DFT results

Crystal  Symmetry  Case  Functional  Remark  Result  experiment
tetragonal KRb2TeH  No. 123  -  WC  without LO-TO splitting  highest-frequency Γ mode without LO–TO splitting 685 cm^-1  -
ε-Fe  -  +0.75% biaxial strain in the (11-20) plane  DFT (r2SCAN)  without LO-TO splitting  highest-frequency Γ mode without LO–TO splitting 323 cm^-1  -
tetragonal SnLi2MgTe4  No. 82  -  rev-vdW-DF2  doubtful  average electron effective mass 0.42 m_e  -
tetragonal Sn2Sc2La2N  No. 139  -  DFT (r2SCAN)  doubtful  ρ(300 K) 138.7 uOhm cm  -
rhombohedral Pd3B2  No. 167  -  hybrid DFT (HSE06)  -  calculated electronic band gap 0.00 eV  -
orthorhombic CuNiRuTa  No. 47  -  DFT (r2SCAN)  -  E_form -0.22 eV/atom  -
trigonal Ca2SrO3  No. 164  -  DFT (PBEsol)  -  elastic stiffness c13 61.92 GPa; elastic stiffness c33 200.1 GPa; elastic stiffness c44 74.91 GPa; Hill-averaged Poisson ratio 0.229; speed of sound (longitudinal, polycrystalline) 7.031 km s⁻¹; polycrystalline transverse sound velocity 4.171 km s⁻¹  -
tetragonal GaAu3Mg4  No. 123  -  MS-B86bl  -  mean density of states in a window of roughly ±0.2 eV centred on E_F 0.287 states/eV per atom  -
orthorhombic MoP  No. 63  -  SevenNet-l3i5 (machine-learned potential)  -  volume 15.7 Å³ per atom  MoP (P-6m2): volume = 14.35 Å³/atom (diffraction)
orthorhombic ordered BaPdSi0.5Ge2.5  No. 38  +2.4% shear strain between [010] and [100]  SevenNet-0 (machine-learned potential)  -  lowest zone-center optical phonon frequency (negative if imaginary) 42.45 cm^-1  -
cubic SnZnBa2  No. 225  -  PBEsol+D3(BJ)  -  lowest zone-center optical phonon frequency (negative if imaginary) 81.09 cm^-1  -
KLi2As  R3m  on the lattice of KLi2P  hybrid DFT (HSE06)  -  calculated direct gap E_g,dir 0.881 eV  -
rhombohedral ordered Ga0.4Al0.6P0.4Sb0.6  No. 160  at 1.5 GPa  HSE12s  without LO-TO splitting  highest-frequency Γ mode without LO–TO splitting 402 cm^-1  -
tetragonal InTi2Sb3  No. 115  -  DFT (r2SCAN)  -  phonon contribution to the basal-plane electrical resistivity at 300 K 38.52 uOhm cm; ρ_ph(300 K) along c 187.5 uOhm cm; electron-phonon coupling parameter 0.515; electronic mean free path ℓ at 300 K 4.606 nm  -
tetragonal CdCuAgSiS4  No. 82  -  DFT (PBEsol)  without LO-TO splitting  highest-frequency Γ mode without LO–TO splitting 492 cm^-1  -
Mg3GeN  Pm-3m  -  DFT (PBEsol)  -  E_form -0.48 eV/atom  -